First-principles data

| compound | space group | functional | result | expt. |
|---|---|---|---|---|
| orthoferrite SmFeO3 | Pnma | revPBE | lattice constant a 5.732 Å; lattice constant b 7.789 Å; lattice constant c 5.428 Å | a = 5.592, b = 7.708, c = 5.399 Å (296 K, diffraction, on the paper's own axes) |
| perovskite KCoF3 | Pm-3m | optB88-vdW | volume 13.5 Å³/atom | volume = 13.49 Å³/atom (diffraction) |